compound & symmetry & system & method & remark & result & expt. \\
\hline
TiSSe & - & 2D sheet & DFT (PBEsol) & - & length of lattice vector a 3.409 Å; thickness d from the bottommost to the topmost atom 2.974 Å & - \\
stishovite (SiO2) & P42/mnm & (001) surface, 5.4 Å film & DFT (PBE) & doubtful: it includes the strain energy of another functional's geometry & specific surface energy 0.58 J m⁻² & SiO2 (phase not stated): mean surface energy = 0.307 J/m² (silica) \\
(110) CoMn surface & Pm$\bar{3}$m & 4.0 Å thick film & DFT (PBEsol) & - & net magnetic moment μ 1.88 μB/atom & - \\
NiAl3 & C2/m & (010) surface, 4.2 Å film & DFT (PBE) & - & work function 4.44 eV & - \\
Ba2SnTiO6 & Fm-3m & Ta substituting for Sn, 1 in 4 & DFT (PBEsol) & doubtful & calculated largest spacing between adjacent energy levels near the Fermi level 2.636 eV & - \\
GeSi$_{5}$ & Cm & Sb on the Ge site (site 1 of 2), doped with 25% antimony & r2SCAN meta-GGA & - & calculated largest spacing between adjacent energy levels near the Fermi level 0.463 eV; calculated energy gap between occupied and unoccupied states 0.000 eV & - \\
Fe4CoPdNi2 & Amm2 & - & DFT (PBEsol) & - & length of lattice vector a 4.136 Å; b lattice parameter 5.069 Å; lattice constant c 8.748 Å & - \\
BaSi2 & P6/mmm & (11-20) surface, 8.2 Å film & PBE+D3 & - & work function 3.25 eV & - \\
(11$\bar{2}$0) FeNiTe$_{2}$ surface & P$\bar{3}$m1 & 3.9 Å thick film & DFT (PBE) & doubtful & density of states within about 0.2 eV of the Fermi energy 0.813 states/eV per atom & - \\
MgAl$_{2}$Si$_{2}$ & - & (11$\bar{2}$0)-oriented film, thickness: approx. 8 Å, indexing: ordered cell, substitution: Sn for outermost Al & HSE06 hybrid DFT & - & calculated VBM–CBM gap 0.00 eV & - \\
InTe & R3m & sheet, 2 layers & HSE06 hybrid DFT & - & calculated VBM–CBM gap 1.61 eV & InTe (P63/mmc): band gap = 1.8 eV (film, 2 layers, scanning tunnelling spectroscopy) \\
(11$\bar{2}$0) ordered Ga$_{0.5}$Al$_{0.5}$As surface & P3m1 & 4.0 Å thick film & HSE06@PBE & - & E$_{vac}$ − E$_{CBM}$ 3.44 eV & - \\